{"formula": "Cd₆MgSe₃Te₄", "sg": "No. 160", "xc": "r2SCAN", "energy of formation [eV per atom]": -0.7}
{"formula": "MgNb₂Ir₃", "sg": "No. 123", "xc": "r2SCAN", "lowest optical phonon at the zone centre (negative if imaginary) [cm⁻¹]": 74.75}
{"formula": "Ca₂SnSe₄", "sg": "No. 55", "xc": "r2SCAN+D3(BJ)-ATM", "energy of formation [eV per atom]": -1.5}
{"formula": "Mn₃N", "sg": "No. 187", "xc": "HSE06", "volume [Å³ per atom]": 9}
{"formula": "dichlorodifluoromethane", "sg": "No. 43", "case": "at 6 GPa", "xc": "MACE-MPA-0+D3(BJ) (machine-learned potential)", "remark": "doubtful: it relaxed to a cell whose proportions differ from the given one's by over 8%", "volume [Å³ per atom]": 15}
{"formula": "Zr₂Ni₂Ga", "sg": "No. 65", "case": "cell parameters taken from Ti₂Ni₂Ga", "xc": "HSE06", "density of states within about 0.2 eV of the Fermi level [states/eV per atom]": 0.541}
{"formula": "TaWV₂C₄", "sg": "No. 156", "xc": "PET-OMat-S (machine-learned potential)", "bulk modulus [GPa]": 316}
{"formula": "BaPtGe₃", "sg": "No. 107", "xc": "PBEsol", "volume [Å³ per atom]": 21, "expt.": "volume 21.31 Å³/atom (293 K, diffraction)"}
{"formula": "LaAuO", "sg": "No. 129", "xc": "MS0", "energy of formation [eV per atom]": -2.4}
{"formula": "calcium tellurate", "sg": "No. 13", "case": "cell parameters taken from CaWO₄", "xc": "r2SCAN+D3(BJ)-ATM", "calculated band gap [eV]": 2.8}
{"formula": "CsLiSeO₄", "sg": "No. 216", "xc": "LAK", "mean electron mass [electron masses]": 0.57}
{"formula": "TiCr₅", "sg": "No. 12", "case": "biaxially strained by -1.6% in the (010) plane", "xc": "MACE-MPA-0 (machine-learned potential)", "remark": "without LO-TO splitting", "top optical phonon [cm⁻¹]": 301}
{"formula": "SrAgZn₂Sn", "sg": "No. 44", "xc": "r2SCAN", "volume [Å³ per atom]": 23}
{"formula": "copper(I) nitrate", "sg": "No. 167", "xc": "HSEsol", "elastic Debye temperature [K]": 278.8}
{"formula": "PtCd₂", "sg": "No. 63", "xc": "PBEsol", "volume [Å³ per atom]": 18}
{"formula": "TaS₄", "sg": "No. 124", "xc": "PBEsol", "volume [Å³ per atom]": 18}